DFT results

G0W0 with spin-orbit coupling gives beta-quartz germanium dioxide a calculated band gap of 6.8 eV. Experiment gives GeO2 (rutile, P42/mnm) a band gap of 4.68 eV (10 K, optical absorption).

r2SCAN meta-GGA gives tetragonal AlZn2Zr2 [I4/mmm, no. 139] a calculated band gap of 0.0 eV.

r2SCAN meta-GGA gives MgRu2Si [Cmcm] a calculated band gap of 0.0 eV.

HSE06 hybrid DFT gives orthorhombic GaIn2TlTe4 [I222, no. 23] a calculated band gap of 0.7 eV.

r2SCAN meta-GGA predicts that Os2RbO6 β-pyrochlore has a calculated band gap of 0.0 eV. Experiment gives it a band gap of 0 eV (a metal, no gap).

HSE06 hybrid DFT predicts that rhombohedral InMg2SbO6 [R3, no. 146] has a calculated band gap of 4.1 eV.

HSE06 hybrid DFT gives Zn4BeS5 [I-4m2] a calculated band gap of 3.8 eV.

HSE06 hybrid DFT gives K2Ca(SeO3)2 [R-3m] a calculated band gap of 5.8 eV.

r2SCAN meta-GGA gives cubic tantalum nitride a calculated band gap of 0.0 eV. Measurements on it find a band gap of 0 eV (NaCl type, a metal, no gap).

r2SCAN+rVV10 predicts that BaCdAsF [P4/nmm] has a calculated band gap of 1.3 eV.

r2SCAN meta-GGA gives cubic AlTb3 [Pm-3m, no. 221] (remark: 4f levels left out) a calculated band gap of 0.0 eV.

HSE06 hybrid DFT gives Ca3WO6 [P21/c] a calculated band gap of 4.7 eV. When it is measured, the band gap is 3.6 eV (powder, diffuse reflectance).

r2SCAN meta-GGA gives Rh3Ir2 [P21/m] a calculated band gap of 0.0 eV.